Calculated properties

Formula; Symmetry; System; Method; Remark; Result; measured
As2Cr2Sr; I4/mmm; uniaxially strained by +3.6% along [001]; DFT (PBEsol); -; "density of states within about 0.2 eV of the Fermi level 0.655 states/eV per atom; largest spin moment on one atom 2.229 μB"; As2Cr2Sr (I4/mmm): ordered moment = 1.9 μB (for Cr, give or take 0.1, at 12 K, by neutron diffraction, on a polycrystal)
In2Ni3; R-3m; shear strain of +3.6% between the [11-20] and [1-100] directions; DFT (PBEsol); -; density of states within about 0.2 eV of the Fermi level 0.519 states/eV per atom; -
C5Nb2Ta2W; R-3m; biaxially strained by +1% in the (0001) plane; DFT (r2SCAN); doubtful: the k-mesh, or the interpolation on it, may be too coarse; density of states within about 0.2 eV of the Fermi level 0.371 states/eV per atom; -
rhombohedral Sb; -; biaxially strained by +2% in the (0001) plane; DFT (r2SCAN); doubtful; density of states within about 0.2 eV of the Fermi level 0.050 states/eV per atom; -
SiTi; Pm-3m; pressure: 1.5 GPa; DFT (PBE); -; "density of states within about 0.2 eV of the Fermi level 1.575 states/eV per atom; mean Fermi velocity 2.558 10⁵ m/s"; -
ordered CrP0.5As0.5; Pmn2_1; uniaxially strained by +2% along [010]; TPSS; -; "density of states within about 0.2 eV of the Fermi level 0.832 states/eV per atom; spin polarisation near the Fermi level 39.57 %; largest spin moment on one atom 1.082 μB"; -
V6SiAs; Pm-3; -; DFT (PBE); -; density of states within about 0.2 eV of the Fermi level 1.056 states/eV per atom; -
CoFePd2; Cmmm; -; DFT (PBE); -; "density of states within about 0.2 eV of the Fermi level 0.948 states/eV per atom; mean Fermi velocity 2.930 10⁵ m/s; spin polarisation near the Fermi level -70.59 %; largest spin moment on one atom 3.030 μB; Drude plasma energy (mean over directions) 5.962 eV; resistivity times mean free path, ρλ (mean over directions) 9.108 10⁻¹⁶ Ω m²"; -
Ni2Ge; P63/mmc; -; rev-vdW-DF2; -; density of states within about 0.2 eV of the Fermi level 0.628 states/eV per atom; -
β-NiZn; Pm-3m; -; DFT-LDA; -; "density of states within about 0.2 eV of the Fermi level 0.556 states/eV per atom; mean Fermi velocity 4.975 10⁵ m/s"; -
TaWSe4; P-6m2; -; optB88-vdW; -; density of states within about 0.2 eV of the Fermi level 0.431 states/eV per atom; -
LuO6Ti2Y; P4/mmm; in the unit cell of LuYAl2O6; DFT (PBE); -; density of states within about 0.2 eV of the Fermi level 0.319 states/eV per atom; -
BiO3Ru; R3c; uniaxially strained by +2.4% along [0001]; DFT (PBEsol); -; "density of states within about 0.2 eV of the Fermi level 0.658 states/eV per atom; energy relative to the unstrained cell 2.628 meV/atom; uniaxial stress, positive in tension 2.980 GPa"; -
FeNi2Pt; Pmma; -; DFT (PBE); -; "density of states within about 0.2 eV of the Fermi level 0.763 states/eV per atom; spin polarisation near the Fermi level -56.04 %; largest spin moment on one atom 2.943 μB"; -
O5TiW; Pm; -; DFT (PBEsol); -; density of states within about 0.2 eV of the Fermi level 0.088 states/eV per atom; -
Pd2Si2Y; I4/mmm; -; LDA+SOC; -; density of states within about 0.2 eV of the Fermi level 0.499 states/eV per atom; -